Simulation summary

GGA-PBE gives hafnium nitride (space group P6$_{3}$/mmc) a volume of 12.2 Å³ per atom. In the lab, HfN (Fm-3m) shows a volume of 11.53 Å³/atom (diffraction).
MACE-MPA-0 (machine-learned potential) predicts that Li$_{2}$SbNbO$_{6}$ (space group R3) has a volume of 11.8 Å³ per atom.
GGA-PBEsol gives CoMo3 (space group Immm) (remark: not the ground state) a volume of 14.2 Å³ per atom.
rev-vdW-DF2 predicts that GeBi4Te7 (space group P-3m1) (-0.5% uniaxial strain along [0001]) has a volume of 33.3 Å³ per atom.
MACE-MPA-0+D3(BJ) (machine-learned potential) gives AlInN$_{2}$ (space group P3m1) a volume of 12.9 Å³ per atom.
GGA-PBEsol predicts that TaNb$_{5}$As$_{2}$P$_{4}$ (space group Imm2) (-1% uniaxial strain along [001]) has a volume of 16.0 Å³ per atom.
SevenNet-0 (machine-learned potential) gives ZrW$_{3}$TiC$_{5}$ (space group R3m) a volume of 11.0 Å³ per atom.
rev-vdW-DF2 gives SrAl$_{2}$Te$_{4}$ (space group I422) a volume of 33.4 Å³ per atom.
PET-OMat-S+D3(BJ) (machine-learned potential) gives calcium titanate (space group P4mm) a volume of 11.9 Å³ per atom. As measured, CaTiO3 (Pnma) has a volume of 11.17 Å³/atom (298 K, diffraction).
GGA-PBEsol gives nickel selenide (space group P4$_{2}$/mmc) (+1.5% uniaxial strain along [001]) a volume of 18.1 Å³ per atom. In the lab, unstrained NiSe (P63/mmc) shows a volume of 15.55 Å³/atom (diffraction).
MACE-MPA-0+D3(BJ) (machine-learned potential) gives indium germanate (space group Fd$\bar{3}$m) a volume of 10.7 Å³ per atom. In experiments on In2Ge2O7 (C2/m), the volume is 12.54 Å³/atom (diffraction).
GGA-PBEsol predicts that Ba$_{2}$HfPbO$_{6}$ (space group P4/mmm) has a volume of 15.0 Å³ per atom.
GGA-PBE predicts that TiTaNbN$_{3}$ (space group Imm2) (+1% uniaxial strain along [010]) has a volume of 10.5 Å³ per atom.
PET-OMat-S (machine-learned potential) gives CrZnSe2 (space group P3m1) a volume of 24.1 Å³ per atom.
GGA-PBE predicts that Al$_{2}$Cu (space group P$\bar{3}$m1) (+2.4% biaxial strain in the (0001) plane) has a volume of 15.3 Å³ per atom. When unstrained Al2Cu (I4/mcm) is measured, the volume is 14.96 Å³/atom (diffraction).
GGA-PBEsol predicts that TiSi$_{2}$O$_{6}$ (space group C222) (-2% biaxial strain in the (001) plane) has a volume of 15.5 Å³ per atom.